First-principles data

| Crystal | Symmetry | System | Functional | Remark | Result | measured |
|---|---|---|---|---|---|---|
| Zr5IrGa2 | I4/mmm | - | r²SCAN | - | E_f -0.5 eV/atom | - |
| Zr4CrCN4 | Imm2, no. 44 | - | MACE-MPA-0 (machine-learned potential) | without LO-TO splitting | highest Γ-point phonon frequency 554 1/cm | - |
| Ni8N | Fm-3m | +1.5% uniaxial strain along [001] | GGA-PBEsol | - | density 8.867 g cm⁻³; average nearest-neighbor distance ⟨dNN⟩ 1.982 Å; smallest first-neighbour distance of nitrogen 1.829 Å; distance from N to its farthest first-shell neighbor 1.843 Å; average strain perpendicular to the loading direction -0.543 % | - |
| VRe7 | P4/mmm, no. 123 | - | TPSS | - | electronic DOS in a window of about ±0.2 eV centered on the Fermi energy 0.902 states/eV per atom | - |
| BaBi2PdO5 | P4/mbm, no. 127 | - | HSE | - | V/N 15 Å³/atom | - |
| Al2TeS4 | C2/m, no. 12 | sheared by +3% between the [010] and [100] axes | DSH | - | calculated minimum direct band gap 3.108 eV | - |
| C4H6N4O3S2 | P-1 | - | r2SCAN+D3(BJ)-ATM | - | calculated VBM–CBM gap 3.6 eV | - |
| NiAg2CuO4 | P2/m, no. 10 | (001) biaxial strain, ε∥ = +1%, ε⊥ = 0 | GGA-PBEsol | - | calculated VBM–CBM gap 0.0 eV | - |
| Si2C3 | Imma, no. 74 | biaxially strained by +1.6% in the (010) plane | GFN1-xTB (tight binding) | - | energy relative to the unstrained structure 12.38 meV atom⁻¹; average in-plane stress (tensile positive) 10.63 GPa | - |
| Cs2Hg2Br2I3Cl | Pm, no. 6 | +1.6% strain along [001], no Poisson relaxation | r²SCAN | doubtful: the cell may not be fully relaxed | electron effective mass 0.59 m_e | - |
| LaAuO2 | Pnnm, no. 58 | biaxially strained by +1.5% in the (010) plane | mBJ | doubtful | harmonic mean of the directional hole effective masses 1.321 m_e | - |
| Zn5SeTe4 | I-4 | - | MACE-MPA-0 (machine-learned potential) | - | C44 29.91 GPa; Poisson's ratio νH in the Hill approximation 0.303; longitudinal wave speed cL in a polycrystal 3.754 km/s; polycrystalline transverse sound velocity 1.996 km/s; Debye temperature derived from elastic moduli 217.4 K | - |
| TiCu2Al | P63/mmc, no. 194 | - | HSEsol | - | electronic DOS in a window of about ±0.2 eV centered on the Fermi energy 0.253 states/eV per atom | - |
| ordered GeS0.2Te0.8 | R-3m, no. 166 | - | MACE-MPA-0 (machine-learned potential) | without LO-TO splitting | highest Γ-point phonon frequency 189 1/cm | - |
| potassium astatide | Fm-3m, no. 225 | - | HSE | - | unit-cell parameter a 7.326 Å; density 4.208 g cm⁻³; average nearest-neighbor distance ⟨dNN⟩ 3.663 Å; smallest separation between any potassium atom and another atom 3.663 Å | - |
| PbZrS3 | Pm-3m | - | r²SCAN | - | V/N 25 Å³/atom | PbZrS3 (Pnma): volume = 23.63 Å³/atom (diffraction) |
| C8H18N2O4 | C2/m, no. 12 | at a pressure of 4 GPa | r2SCAN+D3(BJ) | - | electron effective mass 1.72 m_e | - |
| ZrCoGa5 | P4/mmm, no. 123 | lattice fixed to that of LuCoGa5 | GGA-PBEsol | - | electronic DOS in a window of about ±0.2 eV centered on the Fermi energy 0.385 states/eV per atom | - |
| Mn5CoSi6 | Immm, no. 71 | - | HSE | not the ground state; doubtful | E_f 0.1 eV/atom | - |
| CuBaOH | P4/nmm, no. 129 | - | GGA-PBEsol | - | E_f -1.2 eV/atom | - |
| Ti2Co3Ni2Al3 | P4mm, no. 99 | under uniaxial strain of +4.5% in the [100] direction | r²SCAN | - | electronic DOS in a window of about ±0.2 eV centered on the Fermi energy 0.504 states/eV per atom; spin polarization around the Fermi energy 35.16 %; maximum local spin moment 1.309 μ_B | - |
| InAl3STe5 | Cm, no. 8 | at a pressure of 1.5 GPa | r²SCAN | - | harmonic mean of the directional hole effective masses 0.518 m_e | - |
| Li2MnCl4 | I-42m, no. 121 | (001) biaxial strain, ε∥ = +2.4%, ε⊥ = 0 | HSE | - | calculated VBM–CBM gap 5.7 eV | - |
| CrNiF6 | R-3 | -3% biaxial strain in the (0001) plane, other dimensions held | GGA-PBEsol | - | maximum local spin moment 1.771 μ_B; energy relative to the unstrained structure 5.587 meV atom⁻¹; average in-plane stress (tensile positive) -2.938 GPa | - |
| Hf3Pb | Pm-3n, no. 223 | - | SOGGA | without LO-TO splitting | highest Γ-point phonon frequency 207 1/cm | - |
| Zn4MnSe4Te | I-4 | on the lattice of Cd4MnSe4Te | PBEsol+U | - | maximum local spin moment 4.615 μ_B | - |
| SeOH2 | Pca21 | at 1.5 GPa | r2SCAN+D3(BJ) | - | harmonic mean of the directional hole effective masses 1.738 m_e | - |
| MnPdP | Pmmn, no. 59 | ferromagnetic alignment | GGA-PBEsol | - | magnetization M 0.6 Bohr magnetons per atom | - |
| Sr2AuO2I | R-3m, no. 166 | - | vdW-DF | - | bulk modulus B 44 GPa | - |
| Co2BiSbO6 | R-3, no. 148 | without spin polarization | GGA-PBEsol | - | electronic DOS in a window of about ±0.2 eV centered on the Fermi energy 0.598 states/eV per atom; relative energy (reference: run with ferromagnetic initial moments) 38.49 meV per Co atom | - |
| Au3Sn | Fm-3m, no. 225 | - | PET-OMat-S (machine-learned potential) | - | E_f 0.0 eV/atom | - |
| ordered Hf0.5Zr0.5C | P4/mmm, no. 123 | - | GGA-PBEsol | - | V/N 12 Å³/atom | - |